Calculations on a Cr atom occupying a Si lattice site in ε-FeSi-type NiSi (on 1 of 16 sublattice sites) with HSEsol yield a DOS within ~0.4 eV of EF of 0.208 states/eV per atom, a DOS spin polarization near EF of 0.69 %, a net spin magnetic moment per cell of 4.619 μ_B and a maximum local spin moment of 3.598 μ_B.
With B3PW91, we obtain for triclinic SrV4O10 (strontium vanadium oxide) (space group No. 2) a calculated energy separation between the highest filled and lowest empty states of 2.253 eV and a maximum local spin moment of 0.912 μ_B.
As measured, SnO (P4/nmm) has an ionisation energy of 4.65 eV (film, p-type, measured in air, photoelectron spectroscopy in air). Calculations on a freestanding sheet of romarchite (SnO) (1-layer slab) with rev-vdW-DF2 yield an ionization energy of 5.60 eV.
With HISS, we obtain for a film with its surfaces parallel to the (100) planes of KCuO2 (potassium copper oxide) (roughly 9 Å in thickness, outermost K sites occupied by Na) a calculated VBM–CBM gap of 3.13 eV.
Calculations on Al substituting for Mn in MnTe2 (space group P-3m1) (1 in 9) with r²SCAN+rVV10 yield a DOS within ~0.4 eV of EF of 0.397 states/eV per atom, a DOS spin polarization near EF of 52.36 %, a net spin magnetic moment per cell of 24.59 μ_B and a maximum local spin moment of 3.748 μ_B.
Calculations on the (010) surface of SrMg5Pd2 (space group Immm) (12.2 Å film) with r2SCAN meta-GGA yield an average nearest-neighbor distance ⟨dNN⟩ of 2.748 Å, a geometric slab thickness excluding atomic radii of 11.01 Å and a minimum distance between any two atoms of 2.593 Å.
With DFT (PBEsol), we obtain for trigonal Sc2Hf3N4 (scandium hafnium nitride) (space group No. 164) a formation energy from the elements of -1.83 eV per atom.
With r²SCAN+SOC, we obtain for the (10-10) surface of hR24-WB3 (space group R-3m) (6.0 Å film) a γ_surf of 3.66 J/m2.
Measurements on PdSn4 (Ccce) find a volume of 23.55 Å³/atom (diffraction). Calculations on PdSn4 (space group Ccce) with DFT (PBEsol) yield a mean atomic volume of 23.6 A^3/atom.
Calculations on a neutral Au monovacancy (site 3 of 3) in orthorhombic intermetallic Cs4Au3Ag (space group No. 25) (vs. pure elements, 32 atoms/cell) with r2SCAN meta-GGA yield a defect formation energy of 0.71 eV.
Calculations on monoclinic intermetallic MnFe2Ni3 (space group No. 12) with r2SCAN meta-GGA yield a DOS within ~0.2 eV of EF of 0.894 states/eV per atom, a DOS spin polarization near EF of -67.70 % and a maximum local spin moment of 3.619 μ_B.
Calculations on a neutral Zr monovacancy (site 1 of 3) in tetragonal ordered Zr0.875Ti0.125N (space group No. 123) (vs. pure elements, 32 atoms/cell) with PET-MAD-S 1.6 (machine-learned potential) yield a defect formation energy of 3.09 eV.
With r2SCAN meta-GGA, we obtain for the scheelite-type BaWO4(001) surface (9.4 Å thick film) an ionization energy of 7.26 eV.
With HSE06 hybrid DFT, we obtain for the (10-10) face of hexagonal InBiO2 (indium bismuth oxide) (space group No. 194) (8.7 Å thick film) a DOS within ~0.2 eV of EF of 0.130 states/eV per atom.
Calculations on a neutral Au monovacancy (next to 3 Au, 3 In and 6 Pd) in monoclinic intermetallic Pd4Au3In2 (space group No. 12) (vs. pure elements, 36 atoms/cell) with r²SCAN+D3(BJ)-ATM yield a defect formation energy of 0.96 eV.
With HSE06 hybrid DFT, we obtain for the tetragonal intermetallic TaCo3(100) surface (space group No. 139) (7.2 Å thick film) (remark: doubtful: it includes the strain energy of another functional's geometry) a γ_surf of 1.99 J/m2.
Calculations on the (010) surface of Ba2GeO2Te2 (space group P21/m) (9.6 Å film) with PET-OMAD-S (machine-learned potential) yield a γ_surf of 0.34 J/m2.
Calculations on cubic La4Ge3 (lanthanum germanide) (space group No. 220) with optB88-vdW (remark: doubtful) yield a DOS within ~0.4 eV of EF of 0.561 states/eV per atom.
With MS-PBEl, we obtain for the (001) face of cubic UB12 (uranium boride) (space group No. 225) (3.7 Å thick film) a DOS within ~0.2 eV of EF of 0.647 states/eV per atom.
Calculations on a neutral Pd interstitial in orthorhombic HfPdSi (hafnium palladium silicide) (space group No. 62) (vs. pure elements, 24 atoms/cell) with r2SCAN meta-GGA yield a defect formation energy of 4.40 eV.
With sX-LDA, we obtain for rhombohedral Sc2Se3 (scandium selenide) (space group No. 166) a me* of 0.59 m_0.
With r2SCAN meta-GGA, we obtain for orthorhombic intermetallic Ti2V3Al (space group No. 38) a mass density of 5.125 g/cm³, an average nearest-neighbor distance ⟨dNN⟩ of 2.556 Å, an a of 3.078 Å, a b-axis length of 4.491 Å, a lattice constant c of 12.92 Å and a mean interatomic distance between vanadium and its 8 nearest neighbouring atoms of 2.652 Å.
Calculations on the (001) surface of NaCuF3 (space group Pnma) (5.4 Å film) with SOGGA yield a maximum local spin moment of 0.288 μ_B.
Calculations on the orthorhombic intermetallic TiNb2Mo3(100) surface (space group No. 35) (9.5 Å thick film) with DFT-LDA (remark: doubtful: it includes the strain energy of another functional's geometry) yield a γ_surf of 3.26 J/m2.